At the LDA level, Ni5Pd3Si8 (space group Cm) (uniaxially strained by +3% along [001]) shows a computed energy band gap of 0.00 eV.
Experimentally, unstrained ZnTe (zincblende, F-43m) has a band gap of 2.3 eV. At the PBEsol level, ZnTe (space group F-43m) (+0.8% biaxial strain in the (001) plane) shows a computed energy band gap of 1.16 eV.
According to LDA, Heusler InNi2Ti (under biaxial strain of +0.75% in the (001) plane) has a computed energy band gap of 0.00 eV.
According to HSEsol, Ta2Re2SeTe7 (space group P3m1) has a computed energy band gap of 0.00 eV.
At the PBE level, SnBaCSe (space group R3m) (at p = 2 GPa) shows a computed energy band gap of 0.00 eV.
In the lab, unstrained CdS (zincblende, F-43m) shows a band gap of 2.4 eV (300 K, direct). At the PBE0 level, cubic CdS (space group F-43m) (under biaxial strain of +3% in the (001) plane) shows a computed energy band gap of 2.30 eV.
Experimentally, unstrained GaAs0.5Sb0.5 (alloy, F-43m) has a band gap of 0.81 eV. At the HSE06 level, CuAu-I-type GaAs0.5Sb0.5 (constrained to the Al2AsSb lattice) shows a computed energy band gap of 0.37 eV.
As measured, unstrained Si3N4 (amorphous) has a band gap of 5.0 eV (298 K). According to HSE06@PBE, willemite-II Si3N4 (+1.12% shear, axes [001] and [110]) has a computed energy band gap of 5.45 eV.
According to r2SCAN, SnReSe4 (space group P2/m) has a computed energy band gap of 0.00 eV.
According to RPBE, TiPbO3 (space group Pm-3m) (constrained to the PbZrO3 lattice) has a computed energy band gap of 1.50 eV.
According to optB88-vdW, YAgF2I2 (space group R3m) has a computed energy band gap of 0.64 eV.
In the lab, NbScO4 (P2/c) shows an optical gap of 4.8 eV (from a fit with excitons, not a Tauc plot, at room temperature, by diffuse reflectance, on a powder). According to GW (G0W0 from PBE), NbScO4 (space group P-4m2) (at p = 6 GPa) has a computed energy band gap of 2.92 eV.